Calculated properties

Ba2ScAgO4 (P4/mmm) by DFT-PBEsol -> elastic stiffness constant C13 45.09 GPa, elastic stiffness constant C33 202.4 GPa, elastic stiffness constant C44 14.15 GPa, isotropic Poisson ratio (VRH) 0.331, longitudinal acoustic velocity (polycrystalline average) 4.886 km/s, polycrystalline transverse sound velocity 2.457 km/s
C10H12As2O8S2 (P-1) by rVV10 -> cell volume per atom 10.6 Å³/atom
Mn2BiSb3 (Fmm2) by DFT-r2SCAN -> density 8.341 g/cm^3, mean NN distance 2.931 Å, cell length a 5.750 Å, b-axis lattice constant 9.847 Å, cell parameter along the c axis 9.622 Å, mean distance between the manganese site and the 10 closest atoms 2.950 Å
MgTiRh4Zn2 (I-4m2) by optB86b-vdW (remark: doubtful: it includes the strain energy of another functional's geometry) -> ΔH_f -0.60 eV atom⁻¹
TiCu2Al (Fm-3m) by HISS -> cell volume per atom 13.4 Å³/atom [experiment: volume = 13.66 Å³/atom (diffraction)]
Ti2Mn2VFeAl2 (P-4m2) by PET-OMat-S (machine-learned potential) -> cell volume per atom 13.6 Å³/atom
Sr2HgAsSb (Cmc21) by mBJ -> calculated direct band gap 0.448 eV
ordered AlP0.375Sb0.625 (P3m1) by DFT-r2SCAN -> density 3.673 g/cm^3, mean NN distance 2.510 Å, cell length a 4.169 Å, cell parameter along the c axis 27.56 Å, mean distance between the aluminum site and the 4 closest atoms 2.567 Å
AgP3O8 (C2/m) by AM05 -> ΔH_f -1.74 eV atom⁻¹
Sb2O3 (C2/m) by r2SCANh -> calculated band gap 2.07 eV [experiment: Sb2O3 (phase not stated): band gap = 4.2 eV]
TaAu2 (P6/mmm) by RPA@r2SCAN (remark: doubtful: it includes the strain energy of another functional's geometry) -> ΔH_f -0.04 eV atom⁻¹
MgMnCoPt (F-43m), on the lattice of MgMnRhPt by MACE-MPA-0 (machine-learned potential) -> bulk modulus B_0 105 GPa